DFT results

WIr₃O₈ (Cmmm, No. 65)
functional: MACE-MPA-0 (machine-learned potential)
lowest optical phonon at the zone centre (negative if imaginary): 112.4 cm⁻¹

La₂YTaO₇ (Cmmm, No. 65), at a pressure of 10 GPa
functional: PBEsol
volume: 13.5 Å³/atom

rock-salt ZrN (Fm3̄m, No. 225), +2.25% strain along [001], no Poisson relaxation
functional: AM05
density of states within about 0.2 eV of the Fermi level: 0.337 states/eV per atom
mean Fermi velocity: 10.01 10⁵ m/s
energy relative to the unstrained cell: 9.780 meV/atom
uniaxial stress, positive in tension: 11.34 GPa

BAlSb₂ (R3m, No. 160)
functional: vdW-DF-C09
density of states within about 0.2 eV of the Fermi level: 0.038 states/eV per atom

YSc₂In₂N₅ (R3̄m, No. 166)
functional: PBE
calculated band gap: 1.33 eV

ZrTi₃Se₈ (P4̄m2, No. 115), under biaxial strain of -2% in the (100) plane
functional: rev-vdW-DF2
density of states within about 0.4 eV of the Fermi level: 0.446 states/eV per atom

CuS (P4₂/mmc, No. 131)
functional: PET-OMat-S (machine-learned potential)
volume: 18.1 Å³/atom
experimental value: CuS (P63/mmc): volume = 17.01 Å³/atom (diffraction)

HfWN₂ (P6̄m2, No. 187), under biaxial strain of +2.4% in the (0001) plane
functional: r2SCAN
calculated band gap: 0.00 eV